Computed values

r2SCAN gives NiPt$_4$Zn$_3$ intermetallic in #139 a V/N of 14 Å^3/atom.

r2SCAN+rVV10 gives potassium tin arsenide (KSn$_3$As$_3$) in #62 a V/N of 29 Å^3/atom.

r2SCAN+rVV10 predicts that magnesium beryllium telluride (MgBe$_2$Te$_3$) in #36 has a V/N of 26 Å^3/atom.

r2SCAN predicts that strontium lanthanum vanadium oxide (Sr$_3$LaV$_3$O$_{10}$) in #123 has a V/N of 12 Å^3/atom.

r2SCAN predicts that rock-salt scandium bismuthide has a V/N of 27 Å^3/atom.

r2SCAN predicts that Sr$_6$P$_3$N in #167 has a V/N of 30 Å^3/atom.

r2SCAN gives LiMg6Ga in Amm2 a V/N of 21 Å^3/atom.

r2SCAN predicts that magnesium oxide (Mg$_{36}$O) in #156 (spin-unpolarized) has a V/N of 22 Å^3/atom.

r2SCAN predicts that Li$_2$BaBi$_2$ intermetallic in #129 has a V/N of 28 Å^3/atom.

r2SCAN gives magnesium zinc oxide (MgZnO$_2$) in #26 a V/N of 12 Å^3/atom.

r2SCAN+U predicts that Mn3Al2Si3O12 in Ia-3d has a V/N of 10 Å^3/atom. Measurements on it find a volume of 9.79 Å³/atom (261 K, diffraction).

r2SCAN predicts that La$_2$NiSn$_4$ intermetallic in #38 has a V/N of 26 Å^3/atom.

HSE06 gives La16WMo7O48 in Cm a V/N of 16 Å^3/atom.

HSE06 predicts that rubidium magnesium phosphide (RbMgP) in #129 has a V/N of 27 Å^3/atom.

r2SCAN predicts that gadolinium lutetium tantalum oxide (Gd$_3$LuTa$_{12}$O$_{36}$) in #8 has a V/N of 12 Å^3/atom.

r2SCANh gives Bi12MnIn3O28 in P1 a V/N of 14 Å^3/atom.

r2SCAN predicts that Heusler LuPd$_2$In in #225 has a V/N of 18 Å^3/atom.

r2SCAN gives CuGeAsS in #29 a V/N of 20 Å^3/atom.

r2SCAN gives Sc2ZrO in Cmmm a V/N of 18 Å^3/atom.

HSE06 gives TbFeO3 in Pnma a V/N of 11 Å^3/atom. When TbFeO3 (Pnma) is measured, the volume is 11.39 Å³/atom (diffraction).

PBEsol predicts that yttrium niobium silicide (YNbSi) in #129 has a V/N of 20 Å^3/atom.

HSE06 predicts that magnesium orthotitanate in #91 has a V/N of 11 Å^3/atom.

r2SCAN gives Ni$_3$Pt$_2$Sn$_4$ intermetallic in #156 a V/N of 17 Å^3/atom.

B3LYP predicts that InAl26P27 in F-43m has a V/N of 21 Å^3/atom.